Compound	Space group	Functional	Remark	Result	lab value
Mn$_2$Rh$_4$SnGe	P4/nmm	r2SCAN meta-GGA	-	largest local moment 4.00 μB; μ$_{0M}$ 1.01 T; modulus of the electron spin polarization P(E$_F$) 70 %; energy gain of the FM state over the most stable alternative spin configuration 11.1 meV per magnetic atom	-
Sr$_2$PdWO$_6$	P2$_1$/c	r2SCAN meta-GGA	-	largest local moment 1.24 μB; μ$_{0M}$ 0.00 T; energy gain of the FM state over the most stable alternative spin configuration -77 meV per magnetic atom	-
MnBr	C2/m	r2SCAN+U	-	largest local moment 4.52 μB; μ$_{0M}$ 0.00 T	-
Li$_2$MgCo$_3$O$_8$	C2/m	r2SCAN+U	the magnetic order is undecided	largest local moment 1.02 μB; μ$_{0M}$ 0.09 T; energy gain of the FM state over the most stable alternative spin configuration -3 meV per magnetic atom	-
AgCoF$_3$	C2/c	r2SCAN+U	-	largest local moment 2.63 μB; μ$_{0M}$ 0.00 T; energy gain of the FM state over the most stable alternative spin configuration -34 meV per magnetic atom	-
NaMnF3	Imma	r2SCAN meta-GGA	-	largest local moment 4.20 μB; μ$_{0M}$ 0.00 T; energy gain of the FM state over the most stable alternative spin configuration -39 meV per magnetic atom	-
NaFe$_4$S$_4$	Cm	r2SCAN+rVV10	-	largest local moment 2.93 μB; μ$_{0M}$ 0.00 T; energy gain of the FM state over the most stable alternative spin configuration -130 meV per magnetic atom	-
CoGeO$_3$	C2/c	r2SCAN+U	-	largest local moment 2.62 μB; μ$_{0M}$ 0.00 T; energy gain of the FM state over the most stable alternative spin configuration -4 meV per magnetic atom	ordered moment = 4.39 μB (single crystal, for Co, 3 K, single-crystal neutron diffraction)
NiFe$_2$F$_8$	C2/m	r2SCAN+U	-	largest local moment 4.03 μB; μ$_{0M}$ 0.68 T; energy gain of the FM state over the most stable alternative spin configuration -45 meV per magnetic atom	-
Rb2NaZrF6	I4/mmm	r2SCAN meta-GGA	the magnetic order is undecided	largest local moment 0.41 μB; μ$_{0M}$ 0.07 T; energy gain of the FM state over the most stable alternative spin configuration 0.0 meV per magnetic atom	-
Cs$_2$AgAs$_2$O$_7$	Cm	r2SCAN meta-GGA	-	largest local moment 0.43 μB	-
Co$_3$TeSe$_2$	Pmmn	r2SCAN meta-GGA	-	largest local moment 2.05 μB; μ$_{0M}$ 0.00 T; modulus of the electron spin polarization P(E$_F$) 0.0 %; energy gain of the FM state over the most stable alternative spin configuration -52 meV per magnetic atom	-
Sr$_2$MnRuO$_6$	I4/m	r2SCAN meta-GGA	the magnetic order is undecided	largest local moment 3.06 μB; μ$_{0M}$ 0.00 T; modulus of the electron spin polarization P(E$_F$) 0.0 %; energy gain of the FM state over the most stable alternative spin configuration -95 meV per magnetic atom	-
RbMnHfF$_7$	Cm	r2SCAN+U	-	largest local moment 4.23 μB; μ$_{0M}$ 0.00 T; energy gain of the FM state over the most stable alternative spin configuration -8.1 meV per magnetic atom	-
Fe(CN)$_2$	P$\bar{3}$1m	DFT-LDA	the magnetic order is undecided	largest local moment 3.15 μB; μ$_{0M}$ 0.00 T; modulus of the electron spin polarization P(E$_F$) 0.0 %; energy gain of the FM state over the most stable alternative spin configuration -2 meV per magnetic atom	-
NaUOsO$_6$	P$\bar{3}$1c	r2SCAN meta-GGA	-	largest local moment 1.19 μB; μ$_{0M}$ 0.00 T; energy gain of the FM state over the most stable alternative spin configuration -45.2 meV per magnetic atom	-